First-principles data

| Formula | Space group | Case | Method | Result | observed |
|---|---|---|---|---|---|
| WMoTe4 | - | sheet | DFT-PBE | electron affinity (EA) 3.70 eV | - |
| tetragonal Co₂₁Pd₆Au | #123 | - | DFT-PBE | cell parameter a 3.665 Å; unit-cell parameter c 25.54 Å | - |
| monoclinic Al₃B₅N₈ | #5 | - | revPBE | computed minimum vertical band gap 2.981 eV | - |
| monoclinic Ge₄SSe₃ | #6 | uniaxial strain ∥ [100]: +3.6% | HSE06@PBE | computed minimum vertical band gap 1.830 eV | - |
| hexagonal Ti₂P₄Te | #187 | - | PET-MAD-S 1.6 (machine-learned potential) | V/N 24.5 Å³ per atom | - |
| In | Fm-3m | - | MACE-MPA-0 (machine-learned potential) | V/N 27.2 Å³ per atom | In (I4/mmm): volume = 25.49 Å³/atom (diffraction) |
| CrTaO4 | I41md | - | DFT-PBE | net magnetization 0.50 μB per atom | - |
| manganese dibromide | - | 2D sheet, biaxial in-plane strain ε = +0.5% | DFT-PBE | computed band gap E_g 1.62 eV | - |
| rhombohedral Sr₂LaRuO₆ | #148 | - | DFT (LDA) | net magnetization 0.30 μB per atom | - |
| trigonal SnSi₅ | #156 | lattice parameters set to GeSi₅ values | GFN1-xTB (tight binding) | bulk modulus B_0 101 GPa | - |
| rhombohedral Ga₃Al₂Sb₃Bi₂ | #160 | - | DFT-PBEsol | V/N 30.0 Å³ per atom | - |
| hexagonal K₃Mo₂O₇I | #194 | - | DFT-PBEsol | bulk modulus B_0 25 GPa | - |